Calculations on CoNi4 (I4/m) with r2SCAN yield a formation energy per atom of 0.0 eV/atom. With derived from HSE06, and from the study of doping limits (r²SCAN+rVV10, against HSE06's band edges), we obtain for Ge4TeSe3 (Pmn21) an energy difference between the n-type and p-type doping limits of 0.54 eV. Calculations on K2TiSeS2 (C2/c) with r²SCAN+rVV10 yield a magnetization M of 0.0 μB per atom. With r2SCAN, we obtain for a (1 3 1)-oriented surface of Zr2TaC2 (No. 15) a specific surface energy of 2.0 J/m2. With r2SCAN, we obtain for CaIr2C (P4/mmm) a formation energy per atom of -0.2 eV/atom. With DD-RSH-CAM with spin-orbit coupling, we obtain for Ge7Si (No. 160) a theoretical band gap of 0.7 eV. Calculations on SrLu2O4 (No. 63) with r2SCAN yield a ρ of 8.45 g/cm3, an E_compound − E_competing phases of 33 meV atom⁻¹ and an atomisation energy per atom of 6.72 eV/atom. With r2SCAN, we obtain for LiGaWTeO8 (P2) a formation energy per atom of -1.9 eV/atom. With r2SCAN, we obtain for RaSc2Os (No. 129) a ρ of 6.18 g/cm3 and an atomisation energy per atom of 4.69 eV/atom. With r2SCAN, we obtain for the neutral v_O defect in CaPtSiO5 (No. 15) (in the oxygen-rich limit) a defect formation enthalpy ΔHf of 2.3 eV. Calculations on Ga3Si4S3 (P-3m1) with r²SCAN+rVV10 yield a K0 of 45 GPa. With r2SCAN, we obtain for LiBa2ScSi2 (No. 115) a formation energy per atom of -0.5 eV/atom. Calculations on AuGeAsTe (No. 160) with r²SCAN+rVV10 yield a formation energy per atom of 0.1 eV/atom. With r2SCAN, we obtain for LaRuSi (No. 129) a mean energy for a set of vacant lattice sites of 2.27 eV. With r²SCAN+rVV10, we obtain for V2SiTe4 (No. 2) a formation energy per atom of -0.4 eV/atom. Calculations on BiV3O9 (No. 12) with HSE06 yield a theoretical band gap of 2.7 eV. Calculations on Li2BaSrGa2N4 (No. 14) with an estimate of Ce³⁺'s light (r²SCAN+U ΔSCF and a learned potential's force constants, scaled to measurement) yield an estimated Ce³⁺ 5d→4f emission energy of 1.92 eV. Calculations on FeHfO3 (No. 62) with r²SCAN+U yield a modulus of elasticity in shear of 68 GPa and an elastic modulus (E) of 176 GPa. Calculations on a (0 0 1)-oriented surface of CrB-type ZrCu with r2SCAN yield a specific surface energy of 1.9 J/m2. With the study of doping limits (r²SCAN, against HSE06's band edges), we obtain for MgSc4(SH)2S6 (No. 44) a p-type doping limit above the VBM of 0.93 eV, an n-type doping limit below the conduction band minimum of 1.20 eV and a doping limit (lesser of n-type and p-type) of 0.93 eV. Calculations on a (1 0 0)-oriented surface of AgGa11O12F12 (No. 5) with HSE06, as a correction to r²SCAN+rVV10 yield a HSE06 depth of the valence band maximum below the vacuum level of 9.61 eV and an electron affinity χ calculated with HSE06 of 7.18 eV. With HSE06, we obtain for ZnIn2Te4 (No. 82) a theoretical minimum direct band gap of 1.71 eV, a theoretical Eg (with SOC) of 1.41 eV, a ρ of 5.55 g/cm3 and an E_compound − E_competing phases of -16 meV atom⁻¹. As measured, it has a smallest direct gap of 1.87 eV (reflectivity), a band gap of 1.4 eV (roughly, a direct gap, at an unstated temperature, by optical absorption) and a density of 5.83 g/cm³ (defect chalcopyrite). Calculations on Y2MgAs2Te (No. 129) with r2SCAN yield a magnetization M of 0.0 μB per atom. Calculations on Hf3NbC4 (No. 65) with r2SCAN yield a cell volume per atom of 12 Å³ per atom.